DFT results

r2SCAN+D3(BJ) run on Bi₃AsSe₆ (space group R3m, rhombohedral), ε_biax = +1% in the (0001) plane finished: energy difference ΔE with respect to the unstrained lattice = 1.580 meV atom⁻¹, mean in-plane normal stress in the tension-positive convention = 0.915 GPa
DFT (LDA) run on ScTaO₂ (space group R3m, rhombohedral), fixed ScTaN₂ cell finished: density of states within about 0.2 eV of the Fermi energy = 0.524 states/eV per atom, mean Fermi velocity ⟨v_F⟩ = 2.733 10⁵ m/s
DFT-HSE06 run on BaCaGe₄S₁₀ (space group P1, triclinic) finished: computed lowest direct bandgap = 1.767 eV
PET-OMat-S (machine-learned potential) run on Sn₂Ge₃SiN₈ (space group R3m, rhombohedral) finished: Hill-averaged shear modulus G_H = 125.0 GPa, polycrystalline Young's modulus (Hill) = 307.9 GPa, elastic stiffness constant C11 = 387.3 GPa, elastic stiffness constant C12 = 111.4 GPa, elastic stiffness constant C13 = 79.13 GPa, elastic stiffness constant C33 = 403.3 GPa
DFT-HSE06 run on Ge4Se3S (space group Cm) finished: computed lowest direct bandgap = 1.797 eV
DFT-r2SCAN run on Sc2PSb (space group P4/mmm) finished: formation energy from the elements = -1.28 eV atom⁻¹
DFT (LDA) run on Y₂GaSi₂ (space group Immm, orthorhombic) finished: mean atomic volume = 19.3 Å³ per atom
PBEsol+DMFT run on Ni₂Bi (space group Fd3̄m, cubic) finished: largest lasting magnetic moment of any d shell in the paramagnetic regime = 0.227 μ_B, max. instantaneous d moment = 1.003 μ_B, quasiparticle mass renormalization = 2.013
vdW-DF-cx run on SrCa₃TeS₃ (space group Amm2, orthorhombic) finished: computed E_g = 1.63 eV
rMS-RPBEl run on Cu₃AuIn₈ (space group Pm3̄m, cubic) finished: formation energy from the elements = -0.10 eV atom⁻¹
RS-DDH run on ordered Ba₀.₅Sr₀.₅Te (space group R3̄m, rhombohedral), uniaxial [112̄0] strain of +3%, laterally clamped finished: computed E_g = 2.71 eV
DFT-r2SCAN run on Cs₂SI₃ClBr₂ (space group Fmm2, orthorhombic) finished: mean atomic volume = 38.5 Å³ per atom
DFT-r2SCAN run on GaAl₃PAs₃ (space group Cm, monoclinic), ε_biax = -1.5% in the (010) plane finished: lowest optical phonon frequency at Γ (imaginary shown as negative) = 73.09 1/cm, mean clamped-ion dielectric constant = 8.562, mean long-wavelength refractive index = 2.926
DFT-r2SCAN run on Cd₂Zn₂S₃Se (space group Pmm2, orthorhombic) finished: formation energy from the elements = -0.86 eV atom⁻¹
PET-OMat-S (machine-learned potential) run on Zr₂RuHg (space group P4/mmm, tetragonal) finished: mean atomic volume = 19.7 Å³ per atom
WC run on A15 V₃Ga finished: density of states within about 0.2 eV of the Fermi energy = 1.820 states/eV per atom
DFT (LDA) run on KMg₄Bi₃ (space group R3̄m, rhombohedral) finished: Hill-averaged shear modulus G_H = 16.83 GPa, polycrystalline Young's modulus (Hill) = 42.16 GPa, elastic stiffness constant C11 = 59.04 GPa, elastic stiffness constant C12 = 25.06 GPa, elastic stiffness constant C13 = 14.13 GPa, elastic stiffness constant C33 = 39.52 GPa
DFT-PBEsol run on NaAsS₂ (space group R3̄m, rhombohedral) finished: formation energy from the elements = -0.57 eV atom⁻¹
DFT-PBEsol run on LaCuGa₆ (space group P4/mmm, tetragonal), fixed LaAgGa₆ cell finished: phonon contribution to the basal-plane electrical resistivity at 300 K = 16.92 micro-ohm cm, phonon-limited resistivity along the c axis at 300 K = 31.03 micro-ohm cm, electron-phonon coupling constant λ = 0.364, electron mean free path (EMFP) at 300 K = 10.77 nm
DFT-r2SCAN run on Mg₆Se₅S (space group P6̄2m, hexagonal) finished: electron effective mass = 0.38 m0
DFT-PBEsol run on LiLu₂AuO₂Te₂ (space group P4̄m2, tetragonal) finished: formation energy from the elements = -1.95 eV atom⁻¹
DD-r2SCANH run on GaAl₂N₃ (space group P3m1, trigonal), ε_biax = -2% in the (0001) plane finished: computed lowest direct bandgap = 5.180 eV [experiment: GaAl2N3 (alloy, P63mc): band gap 4.87 eV (film, optical transmittance and reflectance)]
HSE06+D3(BJ) run on Hf₂Te₂SeS₇ (space group P1, triclinic) finished: computed E_g = 1.33 eV
LDA+SOC run on Ag₂HgSnS₃Se (space group Cm, monoclinic) (remark: doubtful: it includes the strain energy of another functional's geometry) finished: formation energy from the elements = -0.24 eV atom⁻¹